InSb₃S₂Te₄ (Pm) (-2% biaxial strain in the (001) plane) was studied in HSE06+D3, where its calculated energy band gap equals 0.48 eV.
Measurements on unstrained SnSe (orthorhombic (GeS-type, Pnma)) find a smallest direct gap of 1.07 eV (single crystal, 20 K, photoreflectance). orthorhombic tin selenide (Pnma) (+1.2% shear strain between [100] and [010]) was studied in LDA, where its calculated lowest direct band-gap energy E_dir equals 0.504 eV.
Within GGA-PBEsol, CaCd₂AsSb (P3m1) is found to have a calculated density of 5.956 g/cm^3, a mean NN distance of 2.839 angstrom, a length of lattice vector a of 4.511 angstrom, a unit cell dimension c of 7.303 angstrom and a mean first-shell distance ⟨R⟩ for the Cd site of 2.925 angstrom.
Hf₃Ni₄Si₄ (Immm) was studied in r²SCAN, where its N(E) within ~0.4 eV of E_F equals 0.346 states/eV per atom.
GaB₂NP₂ (P3m1) was studied in SevenNet-0 (machine-learned potential), where its cell volume per atom equals 12.0 Å^3/atom.
Mg₂AgAlTe₄ (I-42m) (-1.5% biaxial strain in the (100) plane) was studied in vdW-DF-cx, where its calculated energy band gap equals 1.89 eV.
Within MN15, Ga₃PAs₂ (I-4m2) is found to have a cell volume per atom of 21.6 Å^3/atom.
Within r2SCAN+D3(BJ), SnPt₂SSe₅ (P3m1) (+2% biaxial strain in the (0001) plane) is found to have a cell volume per atom of 22.4 Å^3/atom.
YSc3InN5 (Imm2) was studied in MACE-MPA-0 (machine-learned potential), where its bulk elastic modulus equals 177 GPa.
Within GGA-PBEsol, CrNi₅C₂N₂ (Cm) is found to have a N(E) within ~0.2 eV of E_F of 0.563 states/eV per atom.
CoCu₇ (Fm-3m) was studied in EAM (force field) (remark: not the ground state), where its cell volume per atom equals 11.7 Å^3/atom.
Y2Zr2Rh3 (R-3m) (-0.5% biaxial strain in the (0001) plane) was studied in r²SCAN, where its length of lattice vector a equals 4.573 angstrom, its unit cell dimension c equals 24.69 angstrom, its calculated density equals 7.450 g/cm^3, its mean NN distance equals 2.812 angstrom, its shortest Rh–neighbor distance in the first coordination shell equals 2.754 angstrom and its longest Rh–X distance (X = first-shell neighbor) equals 3.395 angstrom.
Within MACE-MPA-0 (machine-learned potential), TaPd₂Cu (Fmmm) is found to have an E_form of -0.33 eV per atom.
Within rev-vdW-DF2, Cd₂SnZn₂Te₅ (Cm) (Cm order with 53% unlike pairs) (remark: doubtful) is found to have a direction-averaged hole mass m_h (harmonic mean) of 0.525 m_0.
SnPb2STe2 (P-3m1) was studied in mBEEF, where its electron effective mass m* equals 0.15 m_0.
Within rev-vdW-DF2, Sn₂S₃Se (P-1) (-2.4% biaxial strain in the (001) plane) is found to have a calculated energy band gap of 0.37 eV.
Within r²SCAN, Sr₂IrInO₆ (C2/m) is found to have a length of lattice vector a of 9.846 angstrom, a unit-cell parameter b of 5.668 angstrom, a unit cell dimension c of 5.797 angstrom, a calculated density of 7.265 g/cm^3, a mean NN distance of 2.096 angstrom and a ∠(a, c) of the conventional cell of 125.2 degrees.
Within GGA-PBEsol, V₂Ni₃ (I4/mmm) is found to have a cell volume per atom of 11.2 Å^3/atom.
Within LDA, CrSnO₂ (P6₃/mmc) (spins up-up-down-down) is found to have a maximum atom-resolved spin moment of 2.776 Bohr magnetons and an energy relative to the ferromagnetically initialized state of 1.752 meV per Cr atom.
Sc₂MoS (R-3m) was studied in r²SCAN, where its E_form equals -0.76 eV per atom.
Within LDA, BaIn₃ (Pm-3m) is found to have a cell volume per atom of 28.4 Å^3/atom.
Within HSE, MnGaNO (Pca2₁) (on the lattice of ZnGaNO) is found to have a calculated energy band gap of 1.70 eV.
Within HSE, Ba₄Ga (I4/m) is found to have a bulk elastic modulus of 11 GPa.
CdGa2S2Se2 (P1) (on the lattice of MnGa2S2Se2) was studied in GGA-PBEsol, where its G_VRH equals 23.21 GPa, its Hill-averaged Young's modulus equals 60.01 GPa, its ν (Hill average) equals 0.293, its polycrystalline longitudinal sound velocity equals 3.986 km s⁻¹ and its isotropic aggregate V_S equals 2.158 km s⁻¹.